ThLaN (P-3m1, #164) was studied in r²SCAN+rVV10, where its atomic volume equals 24.4 Å3/atom. SnFeSe2O6 (P-1, #2) was studied in r²SCAN+U+rVV10, where its atomic volume equals 14.1 Å3/atom. Within r2SCAN meta-GGA, ZrGaAuO4 (P-1, #2) is found to have an atomic volume of 12.9 Å3/atom. Within r2SCAN meta-GGA, ordered Sc0.4Ga0.6N (Pmn21, #31) is found to have an atomic volume of 11.5 Å3/atom. AuNbSbTe4 (P3) was studied in r²SCAN+rVV10, where its atomic volume equals 29.0 Å3/atom. Within r²SCAN+U+rVV10, TiO4S (P212121, #19) is found to have an atomic volume of 12.4 Å3/atom. Within r2SCAN meta-GGA, L10 PdFe is found to have an atomic volume of 13.7 Å3/atom. Within r²SCAN+U+rVV10, NiCoSnO5 (P-1) is found to have an atomic volume of 12.6 Å3/atom. Within r2SCAN meta-GGA, Au2Pd (Immm, #71) is found to have an atomic volume of 16.6 Å3/atom. Within r2SCAN meta-GGA, Cu5O4F (P-1, #2) is found to have an atomic volume of 12.4 Å3/atom. NiTlNa4O3 (P4/mmm, #123) was studied in r2SCAN meta-GGA, where its atomic volume equals 15.3 Å3/atom. Within r²SCAN+rVV10, YSe2F (P21/c, #14) is found to have an atomic volume of 23.2 Å3/atom. Within r²SCAN+rVV10, AlZr2Sb2 (P21, #4) is found to have an atomic volume of 22.2 Å3/atom. YThCo3 (Immm) was studied in r2SCAN meta-GGA, where its atomic volume equals 20.2 Å3/atom. Within r²SCAN+rVV10, HfO2 (P21/m) is found to have an atomic volume of 11.5 Å3/atom. As measured, HfO2 (P21/c) has a volume of 11.53 Å³/atom (diffraction). Al2RuGe (Pna21, #33) (no spin) was studied in r2SCAN meta-GGA, where its atomic volume equals 15.6 Å3/atom. Within r2SCAN meta-GGA, CrScBa2N4 (P-1, #2) is found to have an atomic volume of 17.4 Å3/atom. Within r2SCAN meta-GGA, rhombohedral Al4C3 is found to have an atomic volume of 11.5 Å3/atom. Experiment gives Al4C3 (R-3m) a volume of 11.42 Å³/atom (diffraction). Within r2SCAN meta-GGA, Hf2VN4 (Pnma) is found to have an atomic volume of 10.9 Å3/atom. Within r2SCAN meta-GGA, WZrNiN4 (Pnma, #62) (no spin) is found to have an atomic volume of 12.0 Å3/atom. Within r²SCAN+U, NiSbO3 (R-3, #148) is found to have an atomic volume of 10.8 Å3/atom. VRu2O5 (I41/amd, #141) was studied in r²SCAN+U, where its atomic volume equals 12.3 Å3/atom. Within r2SCAN meta-GGA, VCrBO5 (C2/c, #15) is found to have an atomic volume of 9.6 Å3/atom. Within r2SCAN meta-GGA, BiY2SrSe6 (P1, #1) is found to have an atomic volume of 30.7 Å3/atom.